Computed values

| Formula | Symmetry | Case | Method | Remark | Result | lab value |
|---|---|---|---|---|---|---|
| NbPt2Si3 | Pmc21 | - | optB88-vdW | doubtful: it includes the strain energy of another functional's geometry | ΔHf -0.55 eV per atom | - |
| HfPtS4 | P2/m | -4.5% uniaxial strain along [001] | LDA (VWN) | doubtful | electron band mass 0.43 m_e | - |
| monoclinic NbTaC₂ | Cm, monoclinic | - | DFT (PBE) | - | D(E) averaged from about 0.4 eV below to about 0.4 eV above EF 0.337 states/eV per atom | - |
| orthorhombic Co₅RhW₂ | Amm2, orthorhombic | - | DFT (PBEsol) | - | total magnetic moment per atom 0.19 Bohr magnetons per atom | - |
| rhombohedral Be₂NaBO₃F₂ | R32, rhombohedral | - | DFT (PBE) | - | ΔHf -2.78 eV per atom | - |
| orthorhombic GaInP₂ | Pmn2₁, orthorhombic | - | DFT (PBEsol) | - | electron band mass 0.08 m_e | GaInP2 (alloy, F-43m): electron mass = 0.092 m_e (film, optically detected cyclotron resonance) |
| cubic perovskite FeLaO₃ | - | - | WC | doubtful | total magnetic moment per atom 0.61 Bohr magnetons per atom | FeLaO3 (orthorhombic perovskite, Pnma): saturation moment per atom = 0.0088 μB (single crystal, in a saturating field, weak ferromagnetic moment of canted antiferromagnet, bulk) |
| trigonal AlInCu₂O₄ | P3̄m1, trigonal | - | PET-OMAD-S+D3(BJ) (machine-learned potential) | without LO-TO splitting | top zone-centre optical mode 760 cm⁻¹ | - |
| trigonal Al₂Ga₆TeSe₇ | P3m1, trigonal | - | PBEsol+D3(BJ) | - | directionally averaged hole effective mass (harmonic mean) 0.265 m_e | - |
| orthorhombic VNb₃O₈ | Cmmm, orthorhombic | uniaxial [001] strain of +1.2% | DFT (r2SCAN) | - | maximum distance from V to its first-shell neighbors 2.083 Å; mean transverse strain ε_trans -0.386 % | - |
| cubic Fe₄N | Pm3̄m, cubic | uniaxial [001] strain of +0.5% | LDA (VWN) | - | D(E) averaged from about 0.2 eV below to about 0.2 eV above EF 1.113 states/eV per atom; spin polarisation of the electronic states near the Fermi level -21.98 %; largest local magnetic moment (spin contribution) 2.819 μ_B | unstrained Fe4N (γ' antiperovskite, Pm-3m): ordered moment = 2.98 μB (for Fe, corner site Fe I) |
| trigonal Zn₃MgS₃Te | P3m1, trigonal | uniaxial [112̄0] strain of +1.5% | MACE-MPA-0 (machine-learned potential) | - | volume per atom 23.3 Å³/atom | - |